Simulation summary

HSE06@PBE gives ilmenite-type LiNbO3 (R-3) a calculated band gap of 5.86 eV. Experimentally, LiNbO3 (R3c) has an optical gap of 3.78 eV (single crystal, indirect, non-reduced crystal, optical absorption).
r²SCAN gives MgS (P3m1) (+2% biaxial strain in the (0001) plane) an energy relative to the unstrained cell of 6.055 meV/atom and a mean in-plane stress, positive in tension of 2.098 GPa.
BLYP gives Zr3Te2S (#155) (ε_biax = +1.6% in the (0001) plane) (remark: without LO-TO splitting) a top optical phonon of 221 cm⁻¹.
LAK predicts that Pb3ZrTi2O9 (#65) (remark: doubtful) has a hole mass (harmonic mean over directions) of 0.540 m_e.
GGA-PBE gives MgO (magnesium oxide) (#225) (ε_biax = +0.8% in the (111) plane) a mean electronic relative permittivity of 3.182, a long-wavelength refractive index (mean over directions) of 1.784 and a birefringence (extraordinary less ordinary index) of -0.005. In the lab, unstrained MgO (Fm-3m) shows a refractive index of 1.74 (at 589 nm). In the lab, unstrained MgO (rocksalt, Fm-3m) shows an electronic permittivity of 2.95 (single crystal, 295 K, infrared reflectance).
GGA-PBEsol gives MnPbS2 (#12) a largest spin moment on one atom of 4.135 μB.
PBE+D3(BJ) gives Ca2H2ClBr (P4mm) (-2% biaxial strain in the (001) plane) a lattice constant a of 3.730 Å, a lattice constant c of 7.538 Å, a density of 3.127 g/cm³, a mean distance to the nearest neighbour of 2.483 Å, a shortest distance from H to its first shell of neighbours of 2.257 Å and a longest distance from H to its first shell of neighbours of 2.300 Å.
rigid-ion Morse (force field) predicts that MgZnO2 (#166) (ε_biax = +0.8% in the (0001) plane) has a lowest optical phonon at the zone centre (negative if imaginary) of 189.7 cm⁻¹.
revPBE gives Cu2InAlO4 (P2/m) (+1.5% uniaxial strain along [010]) a calculated smallest direct gap of 1.200 eV.
HSE06@PBE predicts that BaZrPb2O7 (#74) has a calculated smallest direct gap of 1.682 eV.
PBEsol+U predicts that anatase TiO2 (I41/amd) (at 12 GPa) has a volume of 10.8 Å³ per atom. As measured, TiO2 (I41/amd) at ambient pressure has a volume of 12.01 Å³/atom (diffraction).
PET-MAD-S 1.6 (machine-learned potential) predicts that ZnTe (F-43m) has a volume of 28.5 Å³ per atom. In experiments on it, the volume is 28.08 Å³/atom (diffraction).
PBEsol+D3 gives Ga5AlP2As4 (#146) (pressure: 2 GPa) a hole mass (harmonic mean over directions) of 0.199 m_e.
PBE0 gives AlCd2InO5 (#194) (lattice fixed to that of ScCd2InO5) a calculated smallest direct gap of 2.345 eV.
PBE+U predicts that BaSrCoF6 (#41) has a net moment of 0.33 μB per atom.
MACE-MPA-0 (machine-learned potential) predicts that In2TeS (Fmmm) (remark: without LO-TO splitting) has a top optical phonon of 305 cm⁻¹.
GGA-PBE gives MgZn3Se4 (#156) (ε_biax = +3% in the (0001) plane) an energy relative to the unstrained cell of 12.53 meV/atom and a mean in-plane stress, positive in tension of 2.941 GPa.
LDA predicts that a free-standing 2D crystal of WMoO6 has a mean electron mass of 0.55 electron masses.
LDA predicts that TaTiSi2 (#65) (remark: without LO-TO splitting) has a top optical phonon of 385 cm⁻¹.
r²SCAN gives scheelite hafnium germanate a calculated band gap of 5.02 eV.
SCAN gives InAlO3 (#8) a mean electron mass of 0.29 electron masses.
GGA-PBE gives Hf2Ti3B2C3 (#8) (ε_biax = -0.5% in the (010) plane) a lattice constant a of 10.07 Å, a lattice constant b of 4.572 Å, a lattice constant c of 7.145 Å, a density of 7.935 g/cm³, a mean distance to the nearest neighbour of 2.198 Å and a shortest distance from C to its first shell of neighbours of 2.124 Å.
LDA gives SnTiO2Se (#25) (remark: doubtful) a volume of 16.3 Å³ per atom.
rev-vdW-DF2 gives ScNi6AsP3 (#187) (ε_[0001] = +1.2%, uniaxial) a density of states within about 0.4 eV of the Fermi level of 0.548 states/eV per atom, an energy relative to the unstrained cell of 0.891 meV/atom and a uniaxial stress, positive in tension of 2.085 GPa.